formula, space group, case, functional, remark, result, expt.
TiNbRuCo, P4mm, -, LDA (VWN), -, net magnetic moment 0.27 μB/atom, -
CoSb3, Im-3, -, HSE06, -, calculated smallest direct gap 0.650 eV, "band gap 0.04 eV (skutterudite, p-type, low-temperature quantum oscillations, Shubnikov-de Haas)"
ZrSiO₄ (zirconium orthosilicate), F4̄3m, (110)-plane biaxial strain: -1%, B3LYP, -, calculated smallest direct gap 6.654 eV, -
Ba2LaRuO6, P-1, at 5 GPa, PBE, -, net magnetic moment 0.30 μB/atom, -
perovskite potassium trifluorozincate, -, "-2.25% uniaxial deformation along [001], cell otherwise fixed", PBE, doubtful, hole mass (harmonic mean over directions) 1.132 m_e, -
Gd₂CoGa₄Al₄, P4/mmm, "[110], [001] shear strain component = +2.4%", PBE, -, mean distance to the nearest neighbour 2.733 Å; shortest distance from Co to its first shell of neighbours 2.472 Å; longest distance from Co to its first shell of neighbours 2.510 Å, -
KYTi₂O₆, P4/mmm, under 1.5 GPa pressure, PBE, doubtful, hole mass (harmonic mean over directions) 1.181 m_e, -
Mn2AsBr, P3m1, -, TPSS, -, density of states at the Fermi level 0.325 states/eV per atom; mean Fermi velocity 1.344 10⁵ m/s; largest spin moment on one atom 3.777 μB, -
SrCaSn2O6, P4/mmm, -, PW91, -, mean electron effective mass 0.15 m_e, -
CrVO₄ (chromium orthovanadate), Cmmm, -, LDA, -, volume 9.2 Å³/atom, CrVO4 (Cmcm): volume 11.38 Å³/atom (diffraction)
In₃P₂As, P3m1, ordered P3m1 structure with 17% unlike-atom pairs, r2SCAN+rVV10, doubtful: it includes the strain energy of another functional's geometry, formation energy -0.34 eV/atom, -
CrMnTe₂, Pnnm, (001)-plane biaxial strain: -0.75%, LDA, -, "density of states within about 0.2 eV of the Fermi level 0.846 states/eV per atom; largest spin moment on one atom 2.825 μB; energy relative to the unstrained cell 0.948 meV/atom; mean in-plane stress, positive in tension -0.834 GPa", -
Sn5C4Ge, R3m, at 15 GPa, LDA, -, volume 15.4 Å³/atom, -
SiS2-type beryllium bromide, -, -2.4% strain applied along the [001] axis, HSE06@PBE, -, calculated smallest direct gap 6.664 eV, -
rock-salt strontium sulphide, Fm3̄m, -, GW (G0W0@PBEsol), -, calculated smallest direct gap 4.466 eV, "smallest direct gap 4.83 eV (NaCl type, single crystal, 2 K, direct gap at X point)"
Zr3GeO8, Immm, -, PBE, -, mean electron effective mass 0.66 m_e, -